Calculated properties

Formula; Space group; Case; Method; Cell volume per atom [Å³ per atom]; measured
BaPtSnGe2; I4mm; -; hybrid DFT (HSE06); 23.3; -
AlGaB2Sb3As; Pm; -; DFT (r2SCAN); 22.0; -
Rb3KS2; P-4m2; -; PET-MAD-S 1.6 (machine-learned potential); 37.6; -
Ca4MgZnO6; C2/m; -; rigid-ion Morse (force field); 12.1; -
Zr2RuN3; P-3m1; -; DFT (LDA); 10.7; -
AgTlTe; Pnma; -; DFT-PBEsol; 26.8; volume 27.63 Å³/atom (diffraction)
Cs3RbAu2P2; Pm; +1.5% biaxial strain in the (001) plane; optB88-vdW; 33.7; -
AgNb2B6; P6/mmm; -; DFT-PBEsol; 9.4; -
FePdPt2; P4/mmm; -; N12; 14.3; -
KNaMg2P2; P4mm; -; hybrid DFT (HSE06); 23.3; -
Mg3ZnSn2O8; R-3m; -; rigid-ion Morse (force field); 11.5; -
Cd2SrWO6; C2/m; -; DFT (LDA); 13.4; -
Ru2NiAl3; P-3m1; at 2.5 GPa; HSE12s; 12.4; -
VPd5Zn; P4/mmm; -; TPSS; 15.1; -
TlNaCu2Se2; P-3m1; -; PET-OMat-S (machine-learned potential); 22.4; -
Ba2AgN; R3m; -; WC; 27.7; -
Cd4SnS5; I4/mmm; -; r2SCAN+SOC; 21.1; -
Mn2CoAl; F-43m; -1% uniaxial strain along [001]; hybrid DFT (HSE06); 13.2; -
Zn2Ga2Sn2Sb5As; C2; -; GAM; 32.6; -
CdPbGeO4; Pmc2_1; -; DFT-PBEsol; 13.8; -
Hf3SnO8; C2/m; -; DFT (r2SCAN); 12.5; -
TiNbCuAl3; R3m; -; r2SCAN+D3(BJ)-ATM; 14.9; -
delafossite LaCuO2; R-3m; +1.2% biaxial strain in the (0001) plane; DFT-PBEsol; 17.9; unstrained LaCuO2 (R-3m): volume 18.10 Å³/atom (diffraction)
Ti4GaIn; P-6m2; -; DFT-PBEsol; 16.8; -